DFT results

tungsten diphosphide [Cmc2_1] | MACE-MPA-0 (machine-learned potential) | volume 15 Å³/atom; vs experiment: volume = 14.64 Å³/atom (diffraction)
Co3WSi4 [R3] | PET-OMat-S (machine-learned potential) | volume 12 Å³/atom
Sn2HgMgAs3P [P1] | HISS | volume 27 Å³/atom
Sn3La2SiSb2 [Fmmm] | PET-OMat-S (machine-learned potential) | volume 27 Å³/atom
cadmium(II) telluride [R3m] | r²SCAN | volume 35 Å³/atom; vs experiment: CdTe (F-43m): volume = 34.01 Å³/atom (diffraction)
CuAl2-type NiTa2, (001) in-plane biaxial strain of +1.5% | EAM (force field) | volume 16 Å³/atom; vs experiment: unstrained NiTa2 (I4/mcm): volume = 15.69 Å³/atom (diffraction)
Al2GaInN4 [C2/m], at a pressure of 2.5 GPa | GGA-PBEsol | volume 10 Å³/atom
PtZrGe [P-62m] | r²SCAN | volume 17 Å³/atom; vs experiment: PtZrGe (Pnma): volume = 16.91 Å³/atom (295 K, diffraction)
Lu2S [P63mc] | rMS-RPBEl | volume 24 Å³/atom
In3AlGa2P5Bi [Cm] | GGA-PBEsol | volume 24 Å³/atom
nickel metasilicate [R-3] | r2SCAN+rVV10 | volume 9 Å³/atom
Hg2SeTe [R3m] | r²SCAN | volume 32 Å³/atom
TaMgF6 [Fm-3m] | r2SCAN+rVV10 | volume 15 Å³/atom
HfZrZnGa [F222] | GGA-PBEsol | volume 18 Å³/atom
Al2Ta3Ti3C4 [P3m1] | GGA-PBEsol | volume 13 Å³/atom
HgCs2Cl [Cmcm] | BEEF-vdW | volume 52 Å³/atom
GaZnNi [Imma] | HSE | volume 15 Å³/atom
GaZnAg2 [I-4m2] | MACE-MPA-0 (machine-learned potential) | volume 17 Å³/atom
CuKS [Cmcm] | HSE | volume 22 Å³/atom
SnCd4GeO8 [C2/m], (010) in-plane biaxial strain of +1.5% | HSE | volume 13 Å³/atom
PbZn4Se3Te2 [R3m] | r²SCAN | volume 28 Å³/atom
Pd3ScMg2 [P4/mmm], ε_[110] = +3%, uniaxial | r²SCAN | volume 17 Å³/atom
Cu2GeSSe2 [Cmc2_1] | LDA | volume 19 Å³/atom
Na2KAs [Fm-3m] | rSCAN | volume 25 Å³/atom